First-principles data

According to DFT-r2SCAN, Sc$_{4}$FeCu$_{3}$ intermetallic (P4/mmm) has a maximum sphere-projected spin moment of 2.34 Bohr magnetons.
At the r2SCAN+rVV10 level, AgBiSe$_{3}$ (silver bismuth selenide) (Cmcm) shows a CIELAB lightness of 71, an a* (CIELAB colour) of 2, a b* (CIELAB color) of -4 and a colour coordinate C* (CIELAB) of 5.
According to r2SCAN+rVV10, FrTaBr6 (C2/c) has a closest Ta–Br contact distance of 2.52 Å and a closest Fr–Br contact distance of 3.76 Å.
According to DFT-r2SCAN, La$_{6}$Ag$_{5}$Ga intermetallic (Immm) has a 4s orbital population per Ga atom (occupied states) of 1.2, a band center ε_4s − E$_{F}$ of occupied Ga states of -5.95 eV, a 4p orbital population per Ga atom (occupied states) of 2.2 and a band center ε_4p − E$_{F}$ of occupied Ga states of -1.36 eV.
According to DFT-r2SCAN, NbPS (Immm) has an interband contribution to ε$_{2}$ at 3 eV of 18 and an interband contribution to ε$_{2}$ at 5 eV of 16.
According to DFT-r2SCAN, ZrTiSb2 (P21) has an elastic constant C$_{44}$ of 48.7 GPa, an elastic constant C$_{55}$ of 48.4 GPa, an elastic constant C$_{66}$ of 48.6 GPa, an elastic constant C$_{15}$ of -4.4 GPa, an elastic constant C$_{25}$ of 1.2 GPa and an elastic constant C$_{35}$ of -3.8 GPa.
At the DFT-r2SCAN level, L12 YAl$_{3}$ shows a bare plasma frequency ω$_{pl}$ of 6.06 eV, a Fermi velocity v$_{F}$ (rms) of 10.0 ×10⁵ m/s and a ρ$_{0λ}$ product of 14.2 ×10⁻¹⁶ Ω m².
At the DFT-r2SCAN level, Na$_{3}$P$_{3}$O$_{6}$N$_{3}$H$_{3}$·H$_{2}$O (C2) shows an elastic constant C$_{46}$ of -1.3 GPa.
At the r2SCAN+rVV10 level, Pd$_{2}$RhTe$_{6}$ (palladium rhodium telluride) (C2/m) shows a bare plasma frequency ω$_{pl}$ of 2.72 eV, a Fermi velocity v$_{F}$ (rms) of 4.83 ×10⁵ m/s, a ρ$_{0λ}$ product of 35.9 ×10⁻¹⁶ Ω m², a minimum plasma frequency of 1.70 eV, a highest plasma frequency ω$_{p}$ in any direction of 3.17 eV and an electrical resistivity times electron mean free path (ρ·λ) for transport along the best axis of 28.1 ×10⁻¹⁶ Ω m².
According to DFT-r2SCAN, Y$_{10}$Ga$_{3}$Sb$_{3}$ (yttrium gallium antimonide) (P-62m) has a rigidity modulus of 46.1 GPa, an elastic modulus of 112 GPa, a Poisson ratio of 0.22, a ρ of 5.61 g/cm3, a B of 65.4 GPa and a universal elastic anisotropy index of 0.09.
At the DFT-r2SCAN level, Sr2ZnNbO6 (C2/m) shows a worst-axis ρ$_{0λ}$ of 34.6 ×10⁻¹⁶ Ω m² and a degree of spin polarization of the current of -99 %.
At the DFT-HSE06 level, C$_{28}$H$_{20}$Cl$_{6}$N$_{4}$ (P-1) shows a theoretical energy gap of 2.30 eV.
At the r2SCAN shifted to the HSE06 gap level, RbSrCuF$_{6}$ (rubidium strontium copper fluoride) (Imma) shows a refractive index along the a axis at 589 nm of 1.61, an index of refraction along b at a wavelength of 589 nm of 1.58 and a n (E ∥ c, λ = 589 nm) of 1.60.
At the DFT-r2SCAN level, AgSe (C2/c) shows a 4d orbital population per Ag atom (occupied states) of 9.6, a band center ε_4d − E$_{F}$ of occupied Ag states of -4.34 eV, a 4p orbital population per Se atom (occupied states) of 4.6 and a band center ε_4p − E$_{F}$ of occupied Se states of -3.05 eV.
According to DFT-r2SCAN, SrNiGe (Pnma) has a volume of 22.5 A^3/atom. Experimentally, it has a volume of 22.71 Å³/atom (293 K, diffraction).
At the DFT-r2SCAN level, alpha-Na$_{3}$PO$_{4}$ (P-42$_{1}$c) shows a hole effective mass m$_{h}$* in the (001) plane of 36 m₀ and a hole mass parallel to the c-axis of 21 m₀.
At the DFT-r2SCAN level, YPt$_{2}$GeSi (P4/nmm) shows an average atomic basin volume of yttrium from Bader analysis of 15.1 Å³, an average atomic basin volume of platinum from Bader analysis of 23.5 Å³, an average atomic basin volume of germanium from Bader analysis of 15.4 Å³ and an average atomic basin volume of silicon from Bader analysis of 11.4 Å³.
According to r2SCAN+U, SrCa7Mn5Ti3O23 (P1) has a density of states at the Fermi energy of 0.044 per eV per atom.
According to DFT-HSE06, NaCr(SO$_{4}$)$_{2}$ (C2/m) has a theoretical minimum vertical gap between the valence and conduction bands of 4.96 eV.
According to r2SCAN+rVV10, CaSb$_{2}$S$_{4}$ (C2) has a 5s orbital population per Sb atom (occupied states) of 1.8, a centroid of the occupied Sb 5s PDOS (E$_{VBM}$ = 0) of -8.33 eV, a 5p orbital population per Sb atom (occupied states) of 2.4, a 3p orbital population per S atom (occupied states) of 4.8 and a centroid of the occupied S 3p PDOS (E$_{VBM}$ = 0) of -2.51 eV.
At the r2SCAN+rVV10 level, CaBi2 (I41/amd) shows a V$_{zz}$(Ca) of -0.41 ×10²¹ V/m², an asymmetry parameter η of the Ca EFG tensor of 0.85, a magnitude of C$_{Q}$(Ca) of 0.404 MHz and a frequency of the uppermost Ca NQR line of 0.080 MHz.
According to DFT-r2SCAN, Ag$_{2}$GeO$_{3}$ (Cmc2$_{1}$) has a V$_{zz}$(Ag) of 8.40 ×10²¹ V/m², an asymmetry parameter η of the Ag EFG tensor of 0.85, a V$_{zz}$(Ge) of -8.72 ×10²¹ V/m², an asymmetry parameter η of the Ge EFG tensor of 0.58, a magnitude of C$_{Q}$(Ge) of 41.3 MHz and a frequency of the uppermost Ge NQR line of 6.70 MHz.
At the r2SCAN+rVV10 level, Rb2SnS3 (C2/m) shows an E$_{form}$ of -1.12 eV per atom.
According to DFT-r2SCAN, Nb2PtAu (I4/mmm) has a density of states at the Fermi level with spin-orbit coupling of 0.60 per eV per atom.
At the DFT-r2SCAN level, Sr3Ni4P4 (Immm) shows an average Bader charge of Sr of 1.36 e, an average Bader charge of Ni of -0.09 e and an average Bader charge of P of -0.92 e.
According to r2SCAN+rVV10, NdSeCl (Pnma) has an effective electron mass in the b direction of 0.94 m₀, an electron effective mass along c of 1.1 m₀ and an electron effective mass along a of 1.4 m₀.
According to DFT-r2SCAN, PtAg$_{5}$ intermetallic (P-62m) has an incompressibility of 124 GPa.
At the DFT-r2SCAN level, Y$_{5}$Sn$_{11}$ intermetallic (Immm) shows a real part ε$_{1}$ of the complex permittivity for 633 nm light of -8.3 and an imaginary part of the relative permittivity at 633 nm of 23.
According to DFT-r2SCAN, SrCa$_{2}$ZnF$_{8}$ (strontium calcium zinc fluoride) (P2/m) has an E$_{form}$ of -3.76 eV per atom.
At the DFT-r2SCAN level, SrVO2(PO4) (P21/c) shows a rigidity modulus of 38.5 GPa, an elastic modulus of 100 GPa, a Poisson ratio of 0.30, a ρ of 3.86 g/cm3, a B of 79.1 GPa and a universal elastic anisotropy index of 0.66.
At the DFT-r2SCAN level, Ag$_{2}$Au$_{3}$Ga intermetallic (C2/c) shows an absorptive part ε$_{2}$ of the interband dielectric function averaged from 800 to 2500 nm of 45.
At the r2SCAN+U level, SrLaNiO$_{4}$ (strontium lanthanum nickel oxide) (Cmcm) shows a theoretical energy gap of 0.00 eV.